Al2Ge2O7 [P-1] | r²SCAN | E_form -2.47 eV/atom
Sc3NbC2O2 [P4/mmm] | r²SCAN | E_form -1.99 eV/atom
Cu2Co5O8 [P2/m] | r2SCAN+U | E_form -1.05 eV/atom
BaCu2O2 [I4_1/amd] | r²SCAN | E_form -1.50 eV/atom
BiNbO4 [Cmcm] | r2SCAN+rVV10 | E_form -2.32 eV/atom
Mo2AlC MAX phase | r²SCAN | E_form -0.17 eV/atom
Mg3MoN4 [P-62m] | r²SCAN | E_form -0.72 eV/atom
Cr4Sb2P3 [P21] | r2SCAN+rVV10 | E_form -0.33 eV/atom
MgMo3Co4Ge4 [P-43m] | r2SCAN+rVV10 | E_form -0.18 eV/atom
Zn3SiAs4 [Pmna] | r2SCAN+rVV10 | E_form -0.16 eV/atom
AuSe [C2/m] | r²SCAN | E_form -0.13 eV/atom; vs experimental value: formation enthalpy -8.36 kJ/mol (with 3–5% of the gold replaced by silver, at 298 K, by solid-state galvanic cells)
CoAl2S4 [P2_1/m] | r2SCAN+rVV10 | E_form -1.03 eV/atom
ZnFe2GeN4 [I2_12_12_1] | r²SCAN | E_form -0.22 eV/atom
MoAl4C3 [P6_3/mmc] | r²SCAN | E_form 0.05 eV/atom
CuMnGaO3 [P3m1] | r2SCAN+U | E_form -1.66 eV/atom
LiSm2YTe5 [Cmc2_1] | r²SCAN | E_form -1.53 eV/atom
Sc4V2O9 [P-3c1] | HSE | E_form -3.37 eV/atom
BiNbSbSe6 [P1] | r2SCAN+rVV10 | E_form -0.51 eV/atom
Ti4CO2 [Cmmm] | r2SCAN+rVV10 | E_form -1.97 eV/atom
MgGeAs2 [Pna2_1] | r2SCAN+rVV10 | E_form -0.34 eV/atom
ScGaHfO5 [Pm] | r²SCAN | E_form -3.26 eV/atom
AuInGa2O6 [I4/mcm] | r²SCAN | E_form -1.29 eV/atom
β-KSiH3 [Pnma] | r²SCAN | E_form -0.18 eV/atom
Tc5RuSb [P21/m], no spin | r²SCAN | E_form 0.11 eV/atom
Ti2CO2 [P21/m] | r2SCAN+rVV10 | E_form -2.35 eV/atom
BeB2O4 [Cmc2_1] | r²SCAN | E_form -2.60 eV/atom
Na2CuCoF6 [P21/c] | HSE | E_form -2.47 eV/atom
La2Ni2In [Pbam] | r²SCAN | E_form -0.45 eV/atom
SrAu5Al2As [I4mm] | r²SCAN | E_form -0.47 eV/atom
Zr(HPO4)F2 [P-1] | r2SCAN+rVV10 | E_form -2.88 eV/atom
Cu2AuGe [Cmmm] | r²SCAN | E_form 0.00 eV/atom
SrCuGaP2 [Imma] | r²SCAN | E_form -0.68 eV/atom